First-principles data

| formula | symmetry | case | method | remark | highest optical phonon frequency at Γ [1/cm] | observed |
|---|---|---|---|---|---|---|
| ordered CdS0.8Se0.2 | Imm2 | - | r2SCAN | without LO-TO splitting | 291 | - |
| 1T-niobium ditelluride | P-3m1 | uniaxial [11-20] strain of +1.5% | HSE06+D3(BJ) | without LO-TO splitting | 281 | unstrained NbTe2 (monoclinic distorted 1T, C2/m): highest zone-centre phonon = 254.1 cm⁻¹ (Raman spectroscopy) |
| GeS2 | Pna21 | - | PBEsol | without LO-TO splitting | 408 | - |
| PtCuAl2 | Fm-3m | - | PBEsol | without LO-TO splitting | 297 | - |
| titanium manganese rhodium germanide TiMnRhGe | F-43m | - | LDA | without LO-TO splitting | 261 | - |
| CrB-type NbB | Cmcm | +1.5% biaxial strain in the (010) plane | r2SCAN | without LO-TO splitting | 553 | - |
| hafnium zirconium tin selenide Hf2ZrSnSe8 | P3m1 | [11-20]–[0001] shear strain: +2.4% | PET-OMat-S+D3(BJ) (machine-learned potential) | without LO-TO splitting | 263 | - |
| lanthanum platinum tin silicide LaPtSn2Si | I4mm | - | PET-OMat-S (machine-learned potential) | without LO-TO splitting | 371 | - |